{"formula": "La-Cu-Bi compound LaCuBi2", "sg": "P4/nmm, No. 129", "xc": "r²SCAN+SOC", "atomic volume [Å^3/atom]": 26.8}
{"formula": "AcZn2PAsN3", "sg": "Cm, No. 8", "xc": "DFT (PBEsol)", "atomic volume [Å^3/atom]": 15.0}
{"formula": "Pt-Cd compound Pt2Cd", "sg": "P-3m1, No. 164", "xc": "HSE12", "atomic volume [Å^3/atom]": 16.2}
{"formula": "wurtzite zinc telluride", "sg": "P6_3mc, No. 186", "case": "biaxially strained by -1.2% in the (10-10) plane", "xc": "vdW-DF3-opt1", "atomic volume [Å^3/atom]": 27.8, "experimental value": "unstrained ZnTe (P63mc): volume 27.59 Å³/atom (diffraction)"}
{"formula": "Ga4Al2N4SbP", "sg": "Cm, No. 8", "xc": "PET-OMat-S (machine-learned potential)", "atomic volume [Å^3/atom]": 15.0}
{"formula": "Mg-Mn-Co compound MgMnCo2", "sg": "P4/mmm, No. 123", "xc": "HSE03", "remark": "doubtful: it relaxed to a cell whose proportions differ from the given one's by over 8%", "atomic volume [Å^3/atom]": 15.4}
{"formula": "Ga2Al2TeSe5", "sg": "Cm, No. 8", "xc": "rVV10", "atomic volume [Å^3/atom]": 25.0}
{"formula": "Zn2HgO3", "sg": "C2/m", "xc": "r²SCAN+D3(BJ)-ATM", "atomic volume [Å^3/atom]": 11.9}